[r²SCAN+D3(BJ)] 4Hb-tantalum disulfide, -2.25% (11-20) biaxial strain (remark: without LO-TO splitting): maximum zone-center phonon frequency (no LO-TO splitting) = 407 cm⁻¹ [lab value: unstrained TaS2 (2H, P63/mmc): highest zone-centre phonon = 400 cm⁻¹ (Raman spectroscopy)]